rhombohedral CoPt [No. 166]; r2SCAN meta-GGA; cell volume per atom 13.4 Å³ per atom; vs measured: CoPt (P4/mmm): volume = 13.34 Å³/atom (diffraction)